DFT results

According to LDA, the (1 0 0) face of rutile-type silica (10.5 Å thick) has a calculated E$_{g}$^dir of 4.628 eV. Experimentally, bulk SiO2 (P42/mnm) has an optical gap of 8.75 eV (single crystal, 290 K, optical absorption threshold).

At the HSE06@PBE level, rhombohedral CsBrF$_{6}$ (cesium hexafluorobromate) (space group R$\bar{3}$) shows a calculated E$_{g}$^dir of 5.343 eV.